{"formula": "the gas-phase ion-pair formation e⁻ + TiFCl2 → TiFCl⁺ + Cl⁻ + e⁻", "xc": "ωB97M-V//ωB97X-D3(BJ)", "remark": "not checked against measurements", "thermochemical threshold energy at 0 K [eV]": 9.00}
{"formula": "one Mn atom on free-standing monolayer 1H-TaS2 with one S vacancy in the upper face", "case": "at the transition state for passing through", "xc": "rev-vdW-DF2", "deformation energy of the sheet [eV]": 2.11}
{"formula": "amorphous SiO₂ film surface with an areal OH density of 4.1/nm²", "case": "reaction [C7H17NO2Si]H* + MoO2Cl2 → [C7H17NO2Si]MoO2Cl* + HCl at a full inhibitor layer of (3-aminopropyl)triethoxysilane (bound by APTES + H* → SiC7H18NO2* + C2H6O; 1.4 per nm²), 1.45 nm² periodic slab model", "xc": "ωB97M-V//r2SCAN+rVV10", "remark": "not checked against measurements; one patch of a glass that a learned potential made; the slab has a lower form", "transition-state energy (relative to the separated reactants) [eV]": 0.49, "activation barrier (from the adsorbed state) [eV]": 1.51, "reaction energy (from the separated reactants to the adsorbed products) [eV]": -0.06, "reaction energy (from the separated reactants to the separated products) [eV]": 0.28}
{"formula": "gas-phase reaction SnH3(SMe) → SnH2 + MeSH", "xc": "r2SCAN-D4//PBE0-D3(BJ)", "remark": "not checked against measurements", "activation enthalpy at 298 K (one step) [kJ/mol]": 152.0}
{"formula": "a-In–Ga–Zn–O with cation ratio In:Ga:Zn = 4:1:1", "case": "O atom (bonded to 3 In at 2.05 to 2.18 Å), pristine, quenched model 3", "xc": "LAK on r2SCAN geometries", "remark": "such values missed their lab check; a learned potential made the glass", "quadrupole coupling C_Q of ¹⁷O [MHz]": 3.12}
{"formula": "Langmuir–Hinshelwood step Rh(CH₂CHCH₂)₃* + O* → Rh(CH₂CHCH₂)₂(CH₂CHCH)* + OH* on the (111) surface of Rh precovered with 5.1 O per nm²", "case": "periodic surface cell of 1.57 square nanometres", "xc": "r2SCAN+rVV10//rev-vdW-DF2", "remark": "the same calculation in rev-vdW-DF2 missed its lab check on clean surfaces' barriers; the slab's lower magnetic state isn't used", "activation barrier from the separately adsorbed reactants [eV]": 0.73}
{"formula": "bond scission of adsorbed Ru(CH₂CHCH₂)₂ that gives Ru(CH₂CHCH₂)(CH₂CCH₂)* and H* on ruthenium (0001)", "xc": "rev-vdW-DF2", "remark": "the barrier may be far too high, as the path may not begin at the reactant's lowest pose", "C-H distance in the transition state (breaking bond) [Å]": 1.56, "magnitude of the transition state's imaginary frequency (rigid slab) [cm-1]": 803, "net Bader charge on the adsorbate in the transition state [e]": -0.53, "zero-point correction to the forward barrier [eV]": -0.12}
{"formula": "amorphous Ta₂O₅ film surface with an areal OH density of 4.7/nm²", "case": "reaction [C5H7O2]* + Ru(tmm)(CO)3 → [C5H7O2]Ru(tmm)(CO)2* + CO (Ru(tmm)(CO)3 = tricarbonyl(trimethylenemethane)ruthenium) at a full inhibitor layer of acetylacetone (enol) (bound by Hacac + OH* → C5H7O2* + H2O; 3.1 per nm²), 1.27 nm² periodic slab model", "xc": "r2SCAN+rVV10", "remark": "not checked against measurements; one patch of a glass that a learned potential made; the slab has a lower form", "reaction energy (from the separated reactants to the adsorbed products) [eV]": 1.05, "reaction energy (from the separated reactants to the separated products) [eV]": 1.06}
{"formula": "free pair of neutral helium and hafnium atoms", "case": "lowest-lying state found, taken as positive with the positive pole at Hf", "xc": "scalar-relativistic r2SCAN", "dipole moment (2.4 Å apart) [D]": -0.83, "dipole moment (2.6 Å apart) [D]": -0.66, "dipole moment (2.8 Å apart) [D]": -0.50, "dipole moment (3 Å apart) [D]": -0.64, "dipole moment (3.25 Å apart) [D]": -0.43}
{"formula": "α-GeTe", "case": "interstitial ruthenium", "xc": "r2SCAN+rVV10 with HSE06 band edges", "remark": "a lower state may be missing; a further charge may be stable; this method missed its lab check", "highest stable charge [e]": 1}
{"formula": "the gas-phase reaction Sn(iPrCp)2 → Sn(iPrCp) + iPrCp", "xc": "ωB97M(2)//PBE0-D3(BJ)", "remark": "not checked against measurements", "bond dissociation enthalpy at 298 K [kJ/mol]": 283.8}
{"formula": "a-Al₂O₃/a-In₃GaZn₂O₈ stack", "case": "Al atom (bonded to 4 O at 1.72 to 1.84 Å; 2.1 Å from the defect's centre; 1.9 Å into the amorphous Al2O3 from the interface) at an O vacancy (charge 0; 0.1 Å into the amorphous In3GaZn2O8 from the interface) in a stack", "xc": "HSE06 ΔSCF", "remark": "atoms' shifts narrowly missed their lab check; one small model of the interface; not converged with the cell's size; the frozen core made Al's shifts 12% off in test molecules", "core-level Al 2p binding-energy shift (relative to the mean line inside the amorphous Al2O3 without the defect) [eV]": 0.01}
{"formula": "a-In–Ga–Zn–O with cation ratio In:Ga:Zn = 5:1:6", "case": "O atom (bonded to 4 Zn; 3.76 Å from the defect) at an O vacancy holding one H (charge +1; as H on metal; the missing O was bonded to 1 In, 1 Ga and 2 Zn; nearest metals Zn at 1.9 Å, In at 2.0 Å, Ga at 2.9 Å, Zn at 3.5 Å and Zn at 3.6 Å)", "xc": "LAK on r2SCAN geometries", "remark": "such values missed their lab check; a learned potential made the glass; includes a lasting rearrangement of the glass", "quadrupole coupling C_Q of ¹⁷O [MHz]": -1.87}
{"formula": "ZrZn", "sg": "Pm3̄m", "xc": "rev-vdW-DF2", "volume [Å³/atom]": 18.3, "measured": "volume = 18.56 Å³/atom (diffraction)"}
{"formula": "a-Os₂Al₃", "case": "structure obtained by quenching the liquid", "xc": "DFT (PBEsol)", "remark": "a learned potential made the glass", "shortest distance from Os to the nearest Os [Å]": 2.45, "shortest distance from Os to the nearest Al [Å]": 2.38, "shortest distance from Al to the nearest Al [Å]": 2.41}
{"formula": "iridium (111) surface with adsorbed NH₃", "case": "periodic surface cell of 1.03 square nanometres", "xc": "harmonic free energies on rev-vdW-DF2", "remark": "rough, and ignores reactions", "equilibrium coverage (200 °C, under 10 Pa of NH3) [per nm²]": 1.0, "equilibrium coverage (300 °C, under 10 Pa of NH3) [per nm²]": 0.0, "equilibrium coverage (400 °C, under 10 Pa of NH3) [per nm²]": 0.0}